BaAl2Ge2 (I4/mmm): calculated and measured properties

Lattice constant c
- calculated, DFT-PBEsol: 12.6 Å
- expt.: 13.453 Å (diffraction)

Lattice constant a
- calculated, DFT-PBEsol: 4.248 Å
- expt.: 4.185 Å (diffraction)

Volume
- calculated, r²SCAN+rVV10: 23.45 Å³/atom
- calculated, DFT-r2SCAN: 23.79 Å³/atom
- calculated, DFT-PBE: 23.8 Å³/atom
- calculated, DFT-PBEsol: 22.54 Å³/atom
- calculated, WC: 22.73 Å³/atom
- calculated, MACE-MPA-0 (machine-learned potential): 24.23 Å³/atom
- expt.: 23.56 Å³/atom (diffraction)